Within r²SCAN, a H interstitial (H_{i}) in Al2Pd5Si (Pbam) is found to have a binding energy of one added H atom of -0.85 eV, a volume that one added H atom takes up of 6.4 Å³ and a change of the cell's net moment with one H atom added of 0.00 μB.
Pt2Ni3Fe3 (Pmmm) was studied in r²SCAN, where its net magnetic moment equals 1.57 μB/atom.
The (11-20) face of AlCdSbTe (R3m) was studied in the study of adsorption in HSE06+D4 (starting from r2SCAN+rVV10's structures), where its adsorption energy of O by HSE06+D4 equals -0.06 eV, its adsorption energy of S by HSE06+D4 equals -0.53 eV and its adsorption energy of O less that of S by HSE06+D4 equals 0.474 eV.
Within HSE, BiSb2Te3 (P-3m1) is found to have a formation energy of -0.15 eV/atom.
Pt3Y7 (P6_3mc) was studied in r²SCAN, where its formation energy equals -0.89 eV/atom.
Within RPBE, the (100) face of B1 ZrN is found to have an adsorption energy of CO by RPBE of -0.682 eV.
Within r2SCAN (on a learned potential's structures, which DFT didn't relax again where its forces were small, with any size correction from that potential's own relaxations), SnHfO4 (P2/c) (ion: O, by: vacancy, directions: 3) (remark: here with no correction for the supercell's size) is found to have a migration barrier for O by vacancies in all three directions of 1.43 eV.
As measured, SnZnCu2S4 (I-4) has a volume of 20.02 Å³/atom (293 K, diffraction). SnZnCu2S4 (I-4) was studied in r²SCAN, where its volume equals 19.8 Å³/atom.